Simulation summary

Task: estimate the PBE result for rhombohedral InGaPAs in R3m.
Answer: formation energy from the elements -0.3 eV atom⁻¹

Task: estimate the PBE result for orthorhombic LaScO3 in Pnma (remark: doubtful: it includes the strain energy of another functional's geometry).
Answer: formation energy from the elements -3.5 eV atom⁻¹

Task: estimate the PBEsol result for orthorhombic MgSnCdZnO4 in Pmmm.
Answer: formation energy from the elements -1.3 eV atom⁻¹

Q: What does PBEsol give for tetragonal Ga4Al3As6Sb in I-4m2?
A: The formation energy from the elements is -0.3 eV atom⁻¹.

Q: What does PBE give for In3As2Sb in Cm?
A: The formation energy from the elements is -0.2 eV atom⁻¹.

Task: estimate the PET-OMAD-S (machine-learned potential) result for tetragonal Sc4InN5 in I4/m.
Answer: formation energy from the elements -1.6 eV atom⁻¹

Q: What does PBEsol give for orthorhombic NbV2As in Ama2?
A: The formation energy from the elements is -0.4 eV atom⁻¹.

Q: What does PBEsol give for hexagonal Fe2SnGe in P-6m2?
A: The formation energy from the elements is -0.1 eV atom⁻¹.

Task: estimate the r2SCAN result for Al6NP2As3 in Cm.
Answer: formation energy from the elements -0.7 eV atom⁻¹

Q: What does LDA give for hexagonal Zr6CoAlSb in P-62m (remark: doubtful: it includes the strain energy of another functional's geometry)?
A: The formation energy from the elements is -0.5 eV atom⁻¹.

Q: What does PBEsol give for monoclinic HfWO4 in P21/c (remark: doubtful: it includes the strain energy of another functional's geometry)?
A: The formation energy from the elements is -2.6 eV atom⁻¹.

Q: What does rev-vdW-DF2 give for a sheet of monoclinic MnPSe3 in C2/m (1 layer thick)?
A: The formation energy from the elements is -0.1 eV atom⁻¹.

Task: estimate the PBEsol result for tetragonal NaLiIn2Te4 in I422.
Answer: formation energy from the elements -0.5 eV atom⁻¹

Task: estimate the r2SCAN result for trigonal ScGe2SbSe5 in P3m1 (remark: doubtful: it includes the strain energy of another functional's geometry).
Answer: formation energy from the elements -0.7 eV atom⁻¹

Task: estimate the r2SCAN result for NaTl-type LiZn in Fd-3m (remark: doubtful: it includes the strain energy of another functional's geometry).
Answer: formation energy from the elements -0.2 eV atom⁻¹

Task: estimate the r2SCAN+rVV10 result for rhombohedral HfNi3 in R-3m.
Answer: formation energy from the elements -0.5 eV atom⁻¹
Measurements on HfNi3 (P63/mmc) find a formation enthalpy of -200 kJ/mol.

Task: estimate the PBEsol result for a sheet of Sn4S4Te3Se.
Answer: formation energy from the elements -0.2 eV atom⁻¹

Task: estimate the PET-OMAD-S (machine-learned potential) result for trigonal CuAl3 in P-3m1.
Answer: formation energy from the elements 0.0 eV atom⁻¹

Q: What does MS2 give for hexagonal Sc3CuS3TeSe in P-6 (remark: doubtful: it includes the strain energy of another functional's geometry)?
A: The formation energy from the elements is -1.2 eV atom⁻¹.

Q: What does r2SCAN give for B2PN in Cm?
A: The formation energy from the elements is -0.3 eV atom⁻¹.

Q: What does PBE give for zircon-type YAsO4 in I41/amd (remark: doubtful: it includes the strain energy of another functional's geometry)?
A: The formation energy from the elements is -2.3 eV atom⁻¹.

Task: estimate the r2SCAN result for ε-Cu3Sb in Pmmn.
Answer: formation energy from the elements 0.1 eV atom⁻¹
In experiments on Cu3Sb (phase not stated), the formation enthalpy is -2.5 kcal/mol (298 K).

Task: estimate the PET-MAD-S 1.6 (machine-learned potential) result for a sheet of hexagonal BN in P-6m2 (1 layer thick) (remark: doubtful: it includes the strain energy of another functional's geometry).
Answer: formation energy from the elements -1.4 eV atom⁻¹

Task: estimate the WC result for Ti3CN2 in Immm (remark: doubtful: it includes the strain energy of another functional's geometry).
Answer: formation energy from the elements -1.8 eV atom⁻¹

Q: What does PBEsol give for a sheet of ZrV2O6H2 in P-3m1 (1 layer) (remark: doubtful: it includes the strain energy of another functional's geometry)?
A: The formation energy from the elements is -2.1 eV atom⁻¹.

Task: estimate the optB88-vdW result for orthorhombic MgHg3ZnTe5 in Imm2 (remark: doubtful: it includes the strain energy of another functional's geometry).
Answer: formation energy from the elements -0.3 eV atom⁻¹

Q: What does LDA give for Sr2HfZrS5O in Cm?
A: The formation energy from the elements is -2.2 eV atom⁻¹.

Task: estimate the r2SCAN result for TaVO5 in P21/m.
Answer: formation energy from the elements -2.7 eV atom⁻¹

Q: What does MACE-MPA-0 (machine-learned potential) give for orthorhombic ZrHfO4 in Pmmn?
A: The formation energy from the elements is -3.6 eV atom⁻¹.

Q: What does PBEsol give for trigonal HfZr2N3 in P-3m1?
A: The formation energy from the elements is -2.0 eV atom⁻¹.

Q: What does PBE+D3 give for monoclinic Bi3SbSeS2Te3 in Cm?
A: The formation energy from the elements is -0.3 eV atom⁻¹.

Task: estimate the PET-MAD-S 1.6+D3(BJ) (machine-learned potential) result for trigonal In2AlAs2Sb in P3m1.
Answer: formation energy from the elements -0.3 eV atom⁻¹